{"compound": "Zr-Au-Ag compound ZrAuAg2", "space_group": "I-4m2, tetragonal", "method": "EAM (force field)", "remark": "doubtful: it relaxed to a cell whose proportions differ from the given one's by over 8%", "C44 [GPa]": 50.30, "Poisson's ratio (Voigt–Reuss–Hill average)": 0.404, "isotropic aggregate VP [km/s]": 3.639, "transverse elastic wave velocity in the polycrystal [km/s]": 1.459, "elastic Debye temperature θD [K]": 185.7}
{"compound": "Hf-Nb-Pd compound Hf3NbPd2", "space_group": "P4mm, tetragonal", "method": "PET-OMat-S (machine-learned potential)", "lowest optical phonon frequency at Γ (imaginary shown as negative) [1/cm]": 58.38}
{"compound": "BaZrCo2", "space_group": "P4/mmm", "method": "PBEsol", "formation energy from the elements [eV atom⁻¹]": 0.2}
{"compound": "RuPSe", "space_group": "P2_1/c, monoclinic", "method": "PET-OMat-S (machine-learned potential)", "V/N [A^3/atom]": 17}
{"compound": "wurtzite ZnS", "space_group": "P63mc", "experiment": "ZnS (cubic, F-43m): thermal conductivity = 27 W/(m K) (single crystal, undoped); ZnS (sphalerite, F-43m): thermal conductivity = 26.6 W/(m K) (single crystal, 273 K); ZnS (wurtzite, P63mc): thermal conductivity = 27 W/(m K) (in the basal plane)", "method": "PET-MAD-S 1.6 (machine-learned potential)", "orientation-averaged phonon thermal conductivity at 300 K [W/(m K)]": 40.26, "lattice thermal conductivity κ⊥ (normal to c) at 300 K [W/(m K)]": 40.67, "phonon thermal conductivity along the c-axis at 300 K [W/(m K)]": 39.43, "lattice thermal conductivity (κxx + κyy + κzz)/3 at 300 K with one isotope per element [W/(m K)]": 45.23}
{"compound": "Mg-Cu-Al compound MgCuAl", "space_group": "P-62m, hexagonal", "method": "PET-OMat-S (machine-learned potential)", "bulk modulus B [GPa]": 76}
{"compound": "Lu-Mo compound LuMo5", "space_group": "P4/mmm, tetragonal", "system": "ε_[100] = +1%, uniaxial", "method": "HSE06", "lowest optical phonon frequency at Γ (imaginary shown as negative) [1/cm]": 56.68}
{"compound": "lithium tantalum niobium oxide (LiTa2NbO8)", "space_group": "C2, monoclinic", "method": "PBEsol", "remark": "doubtful: the cell isn't fully relaxed", "formation energy from the elements [eV atom⁻¹]": -2.8}
{"compound": "Cs4AuCuAs2", "space_group": "C2/m", "system": "-1.5% uniaxial strain along [100]", "method": "r²SCAN", "strain energy [meV atom⁻¹]": 0.439, "applied uniaxial stress (σ > 0 for tension) [GPa]": -0.260}
{"compound": "In2Ga2SSe3", "space_group": "R3m", "method": "rVV10", "V/N [A^3/atom]": 27}
{"compound": "cesium magnesium silver sulfide (CsMgAgS2)", "space_group": "Cmme, orthorhombic", "system": "under biaxial strain of +3% in the (010) plane, other dimensions fixed", "method": "r²SCAN", "theoretical Eg (direct) [eV]": 2.821}
{"compound": "lanthanum yttrium molybdenum nitride (LaYMo2N6)", "space_group": "Pm, monoclinic", "method": "r²SCAN", "length of lattice vector a [Å]": 5.672, "b lattice parameter [Å]": 3.774, "length of lattice vector c [Å]": 7.947, "ρ [g/cc]": 5.188, "mean NN distance [Å]": 1.959, "cell angle beta (conventional cell) [°]": 108.6}
{"compound": "lanthanum copper silicide (La2CuSi3)", "space_group": "P-6m2, hexagonal", "system": "lattice parameters set to La2AgSi3 values", "method": "PBEsol", "theoretical energy band gap [eV]": 0.0}
{"compound": "potassium magnesium fluoride (K3Mg2F7)", "space_group": "I4/mmm, tetragonal", "method": "r²SCAN", "static εr": 6}
{"compound": "Mn-Au compound MnAu5", "space_group": "P-62m, hexagonal", "method": "MS-PBEl", "magnetic moment per atom [μB per atom]": 0.7}
{"compound": "Ca3Sn2PbTe6", "space_group": "C2/m", "method": "N12", "formation energy from the elements [eV atom⁻¹]": -0.9}
{"compound": "Hg-Zn-Al compound Hg3Zn2Al", "space_group": "Cmmm, orthorhombic", "method": "PBEsol", "remark": "without LO-TO splitting", "ω_max(Γ) [1/cm]": 175}
{"compound": "chalcopyrite CdSiAs2", "space_group": "I-42d", "method": "r²SCAN", "V/N [A^3/atom]": 24}
{"compound": "CuAl3", "space_group": "Pm-3n", "method": "SOGGA11", "electronic density of states near the Fermi level (within about 0.2 eV) [states/eV per atom]": 0.400}
{"compound": "Ti-Rh-Al compound TiRhAl2", "space_group": "P-6m2, hexagonal", "method": "LDA", "bulk modulus B [GPa]": 145}
{"compound": "SrTe", "space_group": "Pm-3m", "system": "on the lattice of BaTe", "experiment": "unstrained SrTe (Fm-3m): smallest direct gap = 3.6 eV (optical spectroscopy)", "method": "PBE0", "theoretical energy band gap [eV]": 1.9}
{"compound": "Sc6Se3TeO2", "space_group": "C2/m, monoclinic", "method": "r²SCAN", "electronic density of states near the Fermi level (within about 0.4 eV) [states/eV per atom]": 0.535, "highest zone-center phonon frequency of the computed cell [1/cm]": 319.1, "mixing energy relative to Sc2SeTe and Sc2SeO in the R-3m structure [meV atom⁻¹]": 176.0}
{"compound": "Ba3La", "space_group": "Cmmm", "method": "r²SCAN", "lowest optical phonon frequency at Γ (imaginary shown as negative) [1/cm]": 21.40}
{"compound": "lithium silver titanium sulfide (Li2Ag2TiS4)", "space_group": "C222, orthorhombic", "method": "PET-MAD-S 1.6 (machine-learned potential)", "remark": "without LO-TO splitting", "ω_max(Γ) [1/cm]": 434}
{"compound": "gamma-Ge3N4", "system": "at a pressure of 2.5 GPa", "experiment": "Ge3N4 (amorphous): static permittivity = 8 (CVD film)", "method": "r²SCAN", "static εr": 15}
{"compound": "Hf-Ir-Sn compound HfIrSn", "space_group": "F-43m, cubic", "method": "PBEsol", "bulk modulus B [GPa]": 159}
{"compound": "Zr-Mo-Ir compound Zr2Mo3Ir", "space_group": "R-3m, rhombohedral", "method": "r²SCAN", "length of lattice vector a [Å]": 5.206, "length of lattice vector c [Å]": 13.62, "ρ [g/cc]": 10.32, "mean NN distance [Å]": 2.774, "d_min(Zr–first shell) [Å]": 3.054, "largest Zr–ligand distance in the first coordination shell [Å]": 3.456}
{"compound": "Sn2Pb2SeS2Te", "space_group": "Pmmm, orthorhombic", "method": "mBEEF", "formation energy from the elements [eV atom⁻¹]": -0.4}
{"compound": "yttrium scandium indium nitride (YSc2InN)", "space_group": "P4/mmm, tetragonal", "system": "ε_[110] = +1.5%, uniaxial", "method": "PET-OMAD-S (machine-learned potential)", "lowest optical phonon frequency at Γ (imaginary shown as negative) [1/cm]": 111.0}
{"compound": "CoSbTe", "space_group": "P2_13, cubic", "method": "vdW-DF3-opt1", "reciprocal of the direction-averaged inverse hole effective mass [m_0]": 0.319}
{"compound": "titanium chromium nitride (Ti2CrN)", "space_group": "P-3m1, trigonal", "system": "lattice parameters set to Hf2CrN values", "method": "PBEsol", "mean NN distance [Å]": 2.340, "average distance from the Ti site to its 3 nearest neighbors [Å]": 2.142}
{"compound": "Zr4Fe4AlGa", "space_group": "C2/m", "method": "HISS", "electronic density of states near the Fermi level (within about 0.4 eV) [states/eV per atom]": 0.360, "mixing energy relative to Zr2Fe2Al and Zr2Fe2Ga in the Immm structure [meV atom⁻¹]": -0.691}